Computed values

[HSEsol] Cl2Yb (Pbca, orthorhombic): theoretical E_g = 3.39 eV
[MS2] orthorhombic CKN (Pmmn, orthorhombic) (remark: in the model cell's axes, which needn't be the real crystal's): elastic stiffness c11 = 27.2 GPa, elastic stiffness c12 = 3.6 GPa, elastic stiffness c13 = 19.2 GPa, elastic stiffness c33 = 39.0 GPa, elastic stiffness c44 = 2.2 GPa, elastic stiffness c66 = 4.8 GPa
[MS2] C14 Os2Y (P6_3/mmc, hexagonal): site-resolved spin magnetic moment of Os = 0.00 Bohr magnetons
[MS2] zircon-type LuO4V (I4_1/amd, tetragonal) (remark: without LO-TO splitting): highest optical phonon frequency at Γ = 918 cm-1 [expt.: highest zone-centre phonon = 901 cm⁻¹ (Raman)]